First-principles data

compound  space group  system  method  remark  result  experiment
Cd$_{5}$OS$_{4}$  I$\bar{4}$m2, tetragonal  -  LDA  -  enthalpy of formation -0.80 eV/atom  -
Zr3Pd  Pm-3n  -  HISS  -  mean atomic volume 20.5 Å³/atom  -
CoPtZr$_{2}$  P2$_{1}$/m, monoclinic  -  MACE-MPA-0 (machine-learned potential)  without LO-TO splitting  highest Γ-point phonon frequency 194 cm⁻¹  -
HgMgCd$_{4}$Se$_{4}$Te$_{2}$  Pmm2, orthorhombic  -  r2SCAN+rVV10  -  mean atomic volume 30.1 Å³/atom  -
Al$_{2}$GaIn$_{2}$Sb$_{5}$  I$\bar{4}$m2, tetragonal  -  GGA-PBEsol  without LO-TO splitting  highest Γ-point phonon frequency 317 cm⁻¹  -
pre-perovskite PbTiO3  I4/m  at 20 GPa  r²SCAN  -  a 11.37 Å; unit-cell parameter c 3.764 Å; theoretical density 8.273 g/cm³; average nearest-neighbor distance 1.890 Å; minimum first-shell distance around O 1.759 Å; maximum first-shell bond length around oxygen 1.930 Å  PbTiO3 (P4mm) at ambient pressure: density 7.9 g/cm³ (single crystal); PbTiO3 (I4/m) at ambient pressure: a = 12.385, c = 3.82 Å (293 K, diffraction)
V$_{3}$HfO$_{6}$  R$\bar{3}$, rhombohedral  in the HfNb$_{3}$O$_{6}$ lattice  HSE  -  magnetic moment per atom 0.60 μB/atom  -
Tl$_{3}$RbCs$_{2}$I$_{6}$  C2/m, monoclinic  -3.6% biaxial (001) strain at constant perpendicular cell length  HSE  -  average nearest-neighbor distance 3.546 Å; minimum first-shell distance around Cs 3.742 Å; maximum first-shell bond length around cesium 3.753 Å  -
hafnium(IV) sulfide  P6$_{3}$/mmc, hexagonal  -  LDA  -  mean atomic volume 20.5 Å³/atom  -
InAu$_{2}$Ti$_{3}$  P4/mmm, tetragonal  -  r²SCAN  doubtful: it includes the strain energy of another functional's geometry  enthalpy of formation -0.38 eV/atom  -
C$_{2}$H$_{4}$O$_{2}$SSe  Pc, monoclinic  -2% strain applied along the [010] axis  HSE06+D3  -  calculated minimum direct band gap 4.675 eV  -
Ge3TeSSe4  P3m1  -  HSE06+D3(BJ)  -  calculated band gap 0.00 eV  -
PtNp  Cmcm, orthorhombic  +3% biaxial (001) strain at constant perpendicular cell length  HSE  doubtful: the cell isn't fully relaxed  magnetic moment per atom 2.15 μB/atom  -
Ni$_{3}$Pd$_{7}$  C2/m, monoclinic  -  GGA-PBEsol  -  mean atomic volume 13.4 Å³/atom  -
SnZnPb$_{2}$Te$_{4}$  P2/m, monoclinic  -  HSE  -  average DOS within approximately ±0.2 eV of the Fermi level 0.064 states/eV per atom  -
Ti2MnRh2CoAl2  P-4m2  -  PET-OMat-S (machine-learned potential)  -  stiffness matrix element C44 96.49 GPa; VRH Poisson's ratio 0.283; polycrystalline longitudinal sound velocity 6.435 km s⁻¹; aggregate shear-wave velocity V$_{S}$ 3.540 km s⁻¹; elastic Debye temperature θ$_{D}$ 494.6 K  -
dialuminum tritelluride  Imm2, orthorhombic  in the Ga$_{2}$Te$_{3}$ lattice  r²SCAN  -  shear modulus (VRH average) 17.67 GPa; Young's modulus (Voigt–Reuss–Hill average) 43.82 GPa; VRH Poisson's ratio 0.240; polycrystalline longitudinal sound velocity 3.388 km s⁻¹; aggregate shear-wave velocity V$_{S}$ 1.982 km s⁻¹  -
Nb4Mo3Ir2  P-3m1  -  PET-OMat-S (machine-learned potential)  -  mean atomic volume 16.6 Å³/atom  -
AlMg$_{2}$Si$_{2}$  Immm, orthorhombic  +1.6% strain applied along the [010] axis  optB88-vdW  -  average DOS within approximately ±0.2 eV of the Fermi level 0.365 states/eV per atom  -
SnBa$_{2}$TeS$_{6}$  Pmn2$_{1}$, orthorhombic  -  AM05  doubtful: it includes the strain energy of another functional's geometry  enthalpy of formation -0.94 eV/atom  -
AlMg$_{2}$NaSeS$_{3}$  Cm, monoclinic  -1% (010) biaxial strain  PET-OMat-S (machine-learned potential)  -  energy relative to the unstrained structure 0.723 meV atom⁻¹; mean biaxial stress (tension positive) -0.493 GPa  -
C$_{12}$H$_{10}$Br$_{2}$CdN$_{2}$O$_{4}$  P$\bar{1}$, triclinic  in the C$_{12}$H$_{10}$Cl$_{2}$CdN$_{2}$O$_{4}$ lattice  LDA  doubtful  electron band mass 5.59 m₀  -
KH$_{2}$PO$_{3}$Se  Cm, monoclinic  +3.6% [100]/[010] shear strain  r²SCAN  -  electron band mass 0.44 m₀  -
CuMn$_{5}$  Cmmm, orthorhombic  -  MACE-MPA-0 (machine-learned potential)  -  shear modulus (VRH average) 57.30 GPa; Young's modulus (Voigt–Reuss–Hill average) 145.4 GPa; VRH Poisson's ratio 0.269; polycrystalline longitudinal sound velocity 4.800 km s⁻¹; aggregate shear-wave velocity V$_{S}$ 2.700 km s⁻¹; elastic Debye temperature θ$_{D}$ 391.7 K  -